[VASP (PBEsol)] crystal of WS2 grown at anion share 0.8 and a temperature of 900 °C, with niobium doping of 10^20.27 per cm³: log₁₀ of the free-hole density nh in cm⁻³ = 20.27, supersaturation of the dopant = -0.350 eV
[r²SCAN+rVV10] KRaAs in F-43m: enthalpy of formation = -0.9 eV/atom
[r2SCAN] yttrium niobate in I41/amd, #141: total magnetic moment per atom = 0.0 μ_B/atom
[HSE06 (33% exact exchange in cubic BN) defect energies in mass action] B-doped diamond (C) with N_B = 10^20.27 cm⁻³ and T_growth = 1700 °C: log₁₀ of the free-hole density nh in cm⁻³ = 19.44, base-10 logarithm of the equilibrium solubility in cm⁻³ = 19.82, supersaturation of the dopant = 0.379 eV
[PBE] LaPt in Fm-3m, #225: density = 10.14 g/cm3, decomposition energy (negative if stable) = 33 meV per atom, atomisation energy per atom = 6.02 eV/atom, density of states at the Fermi energy = 0.55 per eV per atom
[r²SCAN+rVV10] WC-type MoN in P-6m2, (10-10) surface: surface formation energy = 2.1 J/m²
[r²SCAN+rVV10] potassium tetrabromoplatinate(II) in P4/mmm, #123: enthalpy of formation = -1.3 eV/atom [experimental value: formation enthalpy = -915 kJ/mol (298 K)]
[PBE] B2 ScRh: enthalpy of formation = -1.0 eV/atom [experimental value: formation enthalpy = -189 kJ/mol, or -0.979 eV/atom]
[r2SCAN] Si: silicon with 3 N added and 1 Si removed, in charge state +1, structure c9fbae: energy relative to the initial configuration = -1.60 eV
[r2SCAN] RbPd2P2 (001) surface in P4/mmm, #123, alternate slab termination: surface formation energy = 0.5 J/m²
[r2SCAN] CsAu2Sn (010) surface in Cmcm, #63: work function Φ = 1.5 eV
[PBEsol] ilmenite-type sodium bismuthate: atomic volume = 14 A^3/atom [experimental value: volume = 14.30 Å³/atom (diffraction)]
[our DFT code (r²SCAN)] Ga2O3 doped to 10^16.3 cm⁻³ with calcium, grown at 750 °C in 10^0 bar of hydrogen with the anion chemical potential a fraction 1 of the way from the anion-poor to the anion-rich limit, and subsequently annealed at 750 °C (remark: hydrogen from H2 or its compound with the anion, whichever gives it the lower chemical potential): acceptor level measured from the valence-band edge = 0.385 eV
[r²SCAN+rVV10] AcAlN2 in Cmce, #64: calculated band gap = 2.1 eV
[r²SCAN+rVV10] thallium lead iodide (011) surface in Cmcm, #63: E_vac − E_VBM = 6.3 eV
[r²SCAN+rVV10] zincblende gallium antimonide (331) surface (remark: may be polar): surface formation energy = 0.8 J/m²
[r²SCAN+rVV10] BeAl2S4 in Fd-3m, #227: enthalpy of formation = -1.2 eV/atom
[PBE] BaSrSi2 in Pmmn, #59: density = 3.94 g/cm3, decomposition energy (negative if stable) = 0 meV per atom, atomisation energy per atom = 3.61 eV/atom, density of states at the Fermi energy = 0.32 per eV per atom
[vdW-DF-cx] GaTeCl (010) surface in Pnnm, #58: surface formation energy = 0.1 J/m²
[PBE] H in Mo with 10 ppm Ti at 85 °C: trap binding energy Eb = 0.206 eV
[rev-vdW-DF2] 1T-tantalum disulfide: atomic volume = 19 A^3/atom [experimental value: TaS2 (Fmm2): volume = 35.06 Å³/atom (diffraction)]
[r²SCAN+rVV10] CsPt5GaP2 in P4/mmm, #123: atomic volume = 19 A^3/atom
[HSE06] NaBaH3 in Pm-3m, #221: calculated direct gap Eg^dir = 3.71 eV
[VASP (PBEsol with hybrid band edges)] crystal of MoSe2 grown at anion share 0.65 and a temperature of 1100 °C, with niobium doping of 10^19 per cm³: log₁₀ of the free-hole density nh in cm⁻³ = 18.06, acceptor level measured from the valence-band edge = 0.147 eV, base-10 logarithm of the equilibrium solubility in cm⁻³ = 20.77, supersaturation of the dopant = -1.02 eV